First-principles data

We ran BEEF-vdW on the tantalum hafnium carbide TaHfC$_2$ (R3m, rhombohedral) and found that its near-Fermi-level density of states (DOS, window half-width ≈ 0.2 eV) is 0.426 states/eV per atom and its mean magnitude of the group velocity on the Fermi surface is 3.997 10⁵ m/s.
When intermetallic Nb$_4$Pd (C2/m, monoclinic) is calculated with MACE-MPA-0 (machine-learned potential), the Hill-averaged shear modulus G$_H$ is 51.57 GPa, the polycrystalline Young's modulus (Hill) is 142.0 GPa, the Hill-averaged Poisson ratio is 0.377, the longitudinal acoustic velocity (polycrystalline average) is 5.369 km/s, the transverse sound velocity v$_t$ of the polycrystalline aggregate is 2.390 km/s and the Debye temperature (elastic) is 308.7 K.
We ran SevenNet-l3i5 (machine-learned potential) on Cd4Zn3S6Se (R3m) and found that its lowest zone-center optical phonon frequency (negative if imaginary) is 22.61 1/cm.
We ran rigid-ion Morse (force field) on the nickel tin oxide NiSnO$_3$ (R-3, rhombohedral) (-0.75% uniaxial strain along [11-20]) and found that its lowest zone-center optical phonon frequency (negative if imaginary) is 147.6 1/cm.
We ran SevenNet-0+D3(BJ) (machine-learned potential) on Sb$_4$SeTe$_5$ (C2/m, monoclinic) and found that its K$_0$ is 43 GPa.
When Ba$_2$Lu$_2$AgAuSe$_2$Te$_4$ (Amm2, orthorhombic) is calculated with PET-OMAD-S (machine-learned potential), the lowest zone-center optical phonon frequency (negative if imaginary) is 21.98 1/cm.
When intermetallic V$_3$Zn$_4$ (P6/mmm, hexagonal) is calculated with HSE, the computed E$_{gap}$ is 0.0 eV.
We ran GGA-PBEsol on Sn$_4$O$_2$F$_2$IBr (Cmm2, orthorhombic) and found that its formation energy from the elements is -1.5 eV atom⁻¹.
We ran HSE on intermetallic WNi$_2$Al$_3$ (P4/mmm, tetragonal) and found that its near-Fermi-level density of states (DOS, window half-width ≈ 0.2 eV) is 0.251 states/eV per atom.
When intermetallic Au$_2$ZrAl (P4/mmm, tetragonal) (on the lattice of Au2AgAl) is calculated with GGA-PBEsol (remark: doubtful), the near-Fermi-level density of states (DOS, window half-width ≈ 0.2 eV) is 0.635 states/eV per atom and the mean magnitude of the group velocity on the Fermi surface is 5.344 10⁵ m/s.
We ran OFR2 on CaNiF6 (R-3) (+4.5% uniaxial strain along [1-100]) and found that its strain energy E$_s$ is 1.019 meV per atom and its uniaxial stress σ (positive in tension) is 0.924 GPa.
When V2Pt3 (I4/mmm) is calculated with PBEsol+SOC, the near-Fermi-level density of states (DOS, window half-width ≈ 0.2 eV) is 0.724 states/eV per atom.
We ran HSE on the calcium yttrium selenide CaY$_4$Se$_7$ (Cm, monoclinic) and found that its computed E$_{gap}$ is 1.5 eV.
When Cd$_3$SbCl$_3$ (Pm, monoclinic) is calculated with MACE-MPA-0 (machine-learned potential), the Debye temperature (elastic) is 112.1 K.
When the cobalt vanadium sulfide CoV$_2$S$_6$ (C2/m, monoclinic) (on the lattice of MnV2S6) is calculated with MVS, the near-Fermi-level density of states (DOS, window half-width ≈ 0.2 eV) is 0.413 states/eV per atom, the DOS spin polarization near E$_F$ is 70.97 % and the maximum local spin moment is 0.624 μ_B.
When 1T-PtS$_2$ (+0.75% shear strain between [1-100] and [0001]) is calculated with rev-vdW-DF2, the computed minimum direct energy gap is 0.611 eV.
When the gallium aluminum arsenide GaAlAs$_2$ (R-3m, rhombohedral) is calculated with GFN1-xTB (tight binding), the atomic volume is 18 Å3/atom.
When intermetallic VFe$_2$Cu (I-4m2, tetragonal) is calculated with r²SCAN (remark: doubtful), the near-Fermi-level density of states (DOS, window half-width ≈ 0.2 eV) is 0.571 states/eV per atom, the mean magnitude of the group velocity on the Fermi surface is 3.132 10⁵ m/s, the DOS spin polarization near E$_F$ is -42.99 % and the maximum local spin moment is 2.609 μ_B.
We ran MACE-MPA-0 (machine-learned potential) on KNa$_2$PO$_3$S (Cm, monoclinic) (-1% biaxial strain in the (001) plane) and found that its strain energy E$_s$ is 0.570 meV per atom and its mean in-plane stress σ$_∥$ (positive = tensile) is -0.537 GPa.
We ran AK13 on Al$_2$Ga$_2$GeO$_8$ (C2/m, monoclinic) and found that its computed E$_{gap}$ is 4.5 eV.
We ran SCAN on the strontium germanide SrGe$_2$ (R-3m, rhombohedral) and found that its near-Fermi-level density of states (DOS, window half-width ≈ 0.2 eV) is 0.142 states/eV per atom.
We ran DFT-LDA on Mg$_2$SSe (P-4m2, tetragonal) (+1.5% biaxial strain in the (100) plane, other dimensions held) and found that its computed minimum direct energy gap is 2.433 eV.
Experiment gives unstrained CdCN2 (R-3m) a volume of 13.10 Å³/atom (diffraction). When CdCN$_2$ (R-3m, rhombohedral) (+1.6% biaxial strain in the (11-20) plane) is calculated with TM, the atomic volume is 13 Å3/atom.
In the lab, unstrained SiO2 (amorphous, quartz glass) shows a static permittivity of 3.8. When SiO2 (I-42d) (+1% uniaxial strain along [110]) is calculated with r2SCAN+D3(BJ), the total (electronic + ionic) dielectric constant is 4.
When RuCu3Al2 (Cmmm) (on the lattice of NiCu3Al2) is calculated with r2SCAN+rVV10, the near-Fermi-level density of states (DOS, window half-width ≈ 0.2 eV) is 0.450 states/eV per atom.
When ZnSeF (C2, monoclinic) (+2.4% biaxial strain in the (001) plane) is calculated with HSE, the computed minimum direct energy gap is 2.902 eV, the strain energy E$_s$ is 4.120 meV per atom and the mean in-plane stress σ$_∥$ (positive = tensile) is 1.176 GPa.
We ran DD-r2SCANH on SrAs$_2$O$_6$ (P-31m, trigonal) and found that its computed E$_{gap}$ is 7.3 eV.
We ran r2SCAN+rVV10+SOC on CdZn$_4$S$_3$Te$_2$ (R3m, rhombohedral) (at 4 GPa) and found that its computed minimum direct energy gap is 0.574 eV.
We ran r2SCAN+SOC on intermetallic Pt$_3$Zn (Cmmm, orthorhombic) and found that its near-Fermi-level density of states (DOS, window half-width ≈ 0.2 eV) is 0.648 states/eV per atom and its mean magnitude of the group velocity on the Fermi surface is 4.975 10⁵ m/s.
When the zinc indium zirconium nitride ZnIn$_2$ZrN$_4$ (I-4, tetragonal) (on the lattice of ZnSc2ZrN4) is calculated with mTASK, the computed minimum direct energy gap is 2.794 eV.
Experimentally, unstrained RuO2 (rutile, P42/mnm) has a highest zone-centre phonon of 716 cm⁻¹ (single crystal, B2g, highest of Raman-active modes only, Raman scattering). We ran GGA-PBEsol on RuO2 (P42/mnm) (+3% biaxial strain in the (110) plane, other dimensions held) (remark: without LO-TO splitting) and found that its highest-frequency Γ mode without LO–TO splitting is 660 1/cm.
When Sc6Ni2RuIr3 (C2/m) is calculated with MACE-MPA-0 (machine-learned potential), the K$_0$ is 145 GPa.